First-principles data

## KIBr6 (space group C2/m, monoclinic)
HSE06 results
remark: doubtful: the k-points may have missed a band edge, or a crossing of bands
theoretical largest gap near E_F: 2.383 eV
theoretical occupied-unoccupied gap: 2.383 eV

## Fe2TiO5 (space group C2/c, monoclinic)
PBE0-1/3 results
theoretical largest gap near E_F: 5.312 eV
theoretical occupied-unoccupied gap: 5.312 eV
maximum local spin moment: 4.113 μ_B
experiment: Fe2TiO5 (Cmcm): band gap 2.18 eV

## Ga2AlPAs2 (space group Cm, monoclinic), antimony substituting for arsenic (Sb_As), 1/10 substitution
GW (G₀W₀@r2SCAN) results
theoretical largest gap near E_F: 1.802 eV
theoretical occupied-unoccupied gap: 1.802 eV

## Hg3Zn5S3Se5 (space group P3m1, trigonal), neutral selenium vacancy (V_Se) (site 5 of 5), 48-atom supercell
PBEsol results
theoretical largest gap near E_F: 0.273 eV
theoretical occupied-unoccupied gap: 0.273 eV

## Ni2VPO7 (space group Cm, monoclinic), gold substituting for nickel (Au_Ni), 1/6 substitution
DD-r2SCANH results
theoretical largest gap near E_F: 2.002 eV
theoretical occupied-unoccupied gap: 2.002 eV
cell spin magnetic moment: 11 μ_B
maximum local spin moment: 1.774 μ_B

## Zr2Sn3S7Se3 (space group P1, triclinic), antimony substituting for zirconium (Sb_Zr) (next to 6 S), 1/4 substitution
HSE06+D3(BJ) results
theoretical largest gap near E_F: 0.325 eV
theoretical occupied-unoccupied gap: 0.000 eV

## wolframite-type MgMoO4
HISS results
theoretical largest gap near E_F: 4.883 eV
theoretical occupied-unoccupied gap: 4.883 eV
experiment: MgMoO4 (C2/m): optical gap 4.97 eV (the energy at which the edge's Urbach tails converge, from 100 to 500 K, by optical absorption, on a single crystal)

## KAuTe2 (space group P4/mbm, tetragonal), arsenic substituting for tellurium (As_Te), 1/16 substitution
PBEsol results
remark: doubtful
theoretical largest gap near E_F: 0.253 eV

## Pb7S3Se4 (space group Cm, monoclinic), arsenic substituting for sulfur (As_S) (site 2 of 3), 1/9 substitution
vdW-DF2 results
theoretical largest gap near E_F: 0.321 eV
theoretical occupied-unoccupied gap: 0.000 eV

## HgP2 (space group Pna21), Cd substituting for Hg, 12.5% Cd
HSE06 results
theoretical largest gap near E_F: 1.930 eV
theoretical occupied-unoccupied gap: 1.930 eV

## Zn2SiO4 (space group R-3), Mg substituting for Zn (site 1 of 2), 1 in 12
DD-RSH-CAM results
theoretical largest gap near E_F: 7.326 eV
theoretical occupied-unoccupied gap: 7.326 eV
experiment: undoped Zn2SiO4 (willemite, R-3): band gap 5.4 eV

## CrVO4-type InPO4, silicon substituting for indium (Si_In), 1/6 substitution
HSE06 results
theoretical largest gap near E_F: 4.075 eV
theoretical occupied-unoccupied gap: 0.000 eV
experiment: undoped InPO4 (orthorhombic, Cmcm): band gap 4.5 eV

## CaCrP2O7 (space group P-1, triclinic), neutral oxygen vacancy (V_O) (site 1 of 7), 44-atom supercell
HSE06 results
remark: not the ground state
theoretical largest gap near E_F: 3.745 eV
theoretical occupied-unoccupied gap: 3.745 eV
cell spin magnetic moment: 16 μ_B
maximum local spin moment: 3.334 μ_B

## Mg2NiO4 (space group Imma)
RS-DDH results
theoretical largest gap near E_F: 2.254 eV
theoretical occupied-unoccupied gap: 2.254 eV

## In2Al6P5As3 (space group P3m1, trigonal), neutral arsenic-on-aluminum antisite defect (As_Al) (site 4 of 6), 64-atom supercell
GW (G₀W₀@r2SCAN) results
theoretical largest gap near E_F: 0.496 eV
theoretical occupied-unoccupied gap: 0.496 eV

## Cu2HfS2Se (space group P-1, triclinic)
LDA results
theoretical largest gap near E_F: 0.609 eV
theoretical occupied-unoccupied gap: 0.609 eV

## Pb3SnS4 (space group Pmn2_1, orthorhombic)
LDA results
theoretical largest gap near E_F: 0.671 eV
theoretical occupied-unoccupied gap: 0.671 eV

## Rb2H2SeO2Cl4 (space group Cmc2_1, orthorhombic), sulfur substituting for oxygen (S_O) (3-fold site), 1/8 substitution
HSE06 results
theoretical largest gap near E_F: 3.393 eV
theoretical occupied-unoccupied gap: 3.393 eV

## BeAl2SiN4 (space group I-42m, tetragonal), gallium substituting for aluminum (Ga_Al), 1/16 substitution
DD-r2SCANH results
theoretical largest gap near E_F: 5.717 eV
theoretical occupied-unoccupied gap: 5.717 eV

## ordered Ga0.125Al0.875N (space group Fmm2, orthorhombic)
HSE06 results
theoretical largest gap near E_F: 4.336 eV
theoretical occupied-unoccupied gap: 4.336 eV

## Mg2C3 (space group Pnnm, orthorhombic)
PBEsol results
theoretical largest gap near E_F: 1.575 eV
theoretical occupied-unoccupied gap: 1.575 eV

## AlB2N3 (space group Pm, monoclinic), neutral aluminum vacancy (V_Al) (site 2 of 2), 48-atom supercell
HSE06 results
remark: doubtful
theoretical largest gap near E_F: 2.018 eV

## HfZrGe2O8 (space group Pm, monoclinic), neutral zirconium-on-hafnium antisite defect (Zr_Hf), 48-atom supercell
GW (G₀W₀@PBEsol) results
theoretical largest gap near E_F: 3.944 eV
theoretical occupied-unoccupied gap: 3.944 eV

## Ra2LuSbO6 (space group Fm-3m, cubic), barium substituting for radium (Ba_Ra), 25% Ba substitution
HSE06 results
theoretical largest gap near E_F: 5.206 eV
theoretical occupied-unoccupied gap: 5.206 eV